Calculated properties

Crystal, Symmetry, System, lab value, Functional, Result
In₂O (indium suboxide), No. 224, -, -, PBE, cell volume per atom 22.4 A^3/atom
Pt₄NiAl₃, No. 156, -, -, MACE-MPA-0 (machine-learned potential), wavenumber of the lowest-lying optical phonon at the Brillouin zone centre (negative if imaginary) 39.00 cm^-1
AuBe5-type HfNi₅, -, -1.5% uniaxial strain parallel to [110], -, SevenNet-0 (machine-learned potential), E_strained − E_unstrained 1.652 meV per atom; uniaxial normal stress (compression negative) -2.868 GPa
C₇Si, No. 156, -, -, PET-OMAD-S (machine-learned potential), VRH shear modulus G 326.0 GPa; Hill Young's modulus E_H 736.2 GPa; C11 771.9 GPa; C12 161.2 GPa; C13 30.18 GPa; C33 993.4 GPa
SrO (strontium oxide), No. 129, -, "SrO (Fm-3m): electron mass 0.77 m_e (polaron, Hall mobility)", rev-vdW-DF2, electron band mass 0.38 m_e
T′-La2PdO4, I4/mmm, -, volume 14.82 Å³/atom (diffraction), PET-OMat-S (machine-learned potential), cell volume per atom 15.1 A^3/atom
KCaF3, Pm-3m, -, "KCaF3 (Pnma): density 2.67 g/cm³ (single crystal, laser host, lightly Yb-doped)", PBE, density 2.512 g cm⁻³; mean NN distance 2.426 Å; unit-cell parameter a 4.481 Å; average distance from the Ca site to its 6 nearest neighbors 2.241 Å
MnP-type platinum monogermanide, No. 62, -2% uniaxial strain parallel to [010], -, PBEsol, DOS within ~0.2 eV of E_F 0.238 states/eV per atom; E_strained − E_unstrained 1.878 meV per atom; uniaxial normal stress (compression negative) -1.982 GPa